First-principles data

- V2Mn5Co2Ga3 (space group I-4m2): DFT-r2SCAN largest atomic moment 3.52 μB, magnetisation 0.12 T, size of the spin polarisation at Fermi level 33 %
- Fe4As2O9 (space group Pbam): r2SCAN+U largest atomic moment 3.94 μB, magnetisation 0.00 T, lead of parallel spins over the best other order -183 meV per magnetic atom
- NaSrHgBi (space group F-43m): r2SCAN+rVV10 volume 30.0 Å³/atom
- Sn4GeSbI (space group F222): DFT-HSE06 calculated least direct gap 0.79 eV
- skutterudite iridium triphosphide: DFT-HSE06 calculated band gap 0.72 eV
- CaAuSn (space group F-43m): DFT-r2SCAN volume 26.0 Å³/atom; vs lab value: CaAuSn (Pnma): volume = 23.54 Å³/atom (diffraction)
- Cs6InSb3 (space group P21/m): DFT-HSE06 calculated least direct gap 1.31 eV, calculated band gap with spin-orbit coupling 1.19 eV
- ZrNb3O (space group P4/nmm), (001) slab: DFT-r2SCAN work function 1.98 eV
- LiCu2VSe4 (space group P-42m), temperature: 300: Boltzmann equation in PET-MAD, on a structure that the potential relaxed and DFT didn't mean lattice thermal conductivity at 300 K by the Boltzmann equation in a learned potential 5.61 W/(m K), lattice thermal conductivity in its best direction at 300 K by the Boltzmann equation in a learned potential 7.25 W/(m K), lattice thermal conductivity in its worst direction at 300 K by the Boltzmann equation in a learned potential 2.33 W/(m K), ratio of the best direction's lattice thermal conductivity to the worst's at 300 K by the Boltzmann equation in a learned potential 3.11, mean lattice thermal conductivity with one isotope of each element at 300 K by the Boltzmann equation in a learned potential 5.71 W/(m K), mean width of the phonons, as a share of their frequency, at 300 K by the Boltzmann equation in a learned potential 1.97 %
- Lu2W3O12 (space group Pm): DFT-r2SCAN volume 23.2 Å³/atom
- orthorhombic CsPbCl3 (space group Pnma): r2SCAN+rVV10 net magnetic moment 0.00 μB/atom
- W2MoS6 (space group P63/mcm): r2SCAN+rVV10 formation energy -0.94 eV/atom